Crystal & Symmetry & System & experiment & Method & Remark & Result \\
\hline
Ca2B6O11 & P4bm & (110) surface & - & r2SCAN & - & surface energy σ 0.8 J/m² \\
MoNi2P3 & P-6m2 & - & - & r²SCAN+rVV10 & - & enthalpy of formation -0.6 eV per atom \\
Sr$_{2}$O$_{4}$ & #63 & (111)-oriented surface & - & r2SCAN & perhaps lowered by a distortion & surface energy σ 0.4 J/m² \\
spinel Rh$_{2}$CoO$_{4}$ & - & - & ordered moment 3.11 μB (cubic spinel, for Co, 4 K, neutron powder diffraction) & r²SCAN+U & - & largest site-resolved magnetic moment 2.48 Bohr magnetons; net magnetization 0.00 T; E(lowest non-FM order) − E(FM) -6 meV per magnetic atom \\
Bi$_{3}$Ag$_{3}$NiSc & #156 & - & - & r²SCAN+rVV10 & - & V/N 23 Å3/atom \\
La2MgPtSe5 & I4/mcm & - & - & r²SCAN+rVV10 & - & enthalpy of formation -1.5 eV per atom \\
LaAuS & Cmcm & - & - & r²SCAN+rVV10 & - & V/N 23 Å3/atom \\
Ni$_{5}$TiGe & #2 & - & - & r2SCAN & - & V/N 11 Å3/atom \\
YC$_{3}$N$_{5}$ & #14 & - & - & r²SCAN+rVV10 & - & calculated direct gap E$_{g}$^dir 2.48 eV \\
AgZn2GaS4 & Pmn21 & (110) surface & - & r²SCAN+rVV10 & - & ionization potential (IP) 6.2 eV \\
Mn$_{3}$MoSi$_{2}$C$_{2}$ & #156 & - & - & r2SCAN & - & theoretical density 6.34 g/cm³; signed distance to the hull of all other phases (positive above) 189 meV atom⁻¹; cohesive energy 5.08 eV per atom; DOS at E$_{F}$ 0.38 per eV per atom \\
RuFeP & #62 & - & - & r2SCAN & - & largest site-resolved magnetic moment 2.99 Bohr magnetons; net magnetization 0.90 T; absolute value of the spin polarization at E$_{F}$ 39 %; E(lowest non-FM order) − E(FM) 59.9 meV per magnetic atom \\
Cr$_{2}$LaSi$_{2}$ & #139 & - & - & r2SCAN & - & theoretical density 5.31 g/cm³; signed distance to the hull of all other phases (positive above) -52 meV atom⁻¹; cohesive energy 4.58 eV per atom; DOS at E$_{F}$ 0.49 per eV per atom \\
PdSi$_{6}$ & #12 & - & - & r2SCAN & - & V/N 19 Å3/atom \\
AuCo$_{2}$Ti$_{6}$C$_{6}$ & #67 & - & - & r2SCAN & - & V/N 11 Å3/atom \\
Mn2FeGe & I-4m2 & double counting: fixed, kelvin: 600 & - & r²SCAN+DMFT at 600 K with a fixed double counting, paramagnetic & - & DMFT gap in the paramagnetic phase 0.0 eV; largest persistent on-site moment along one axis in the paramagnetic DMFT solution 2.41 Bohr magnetons; largest equal-time local moment ⟨m_z²⟩^(1/2) from dynamical mean-field theory (DMFT) 2.92 Bohr magnetons \\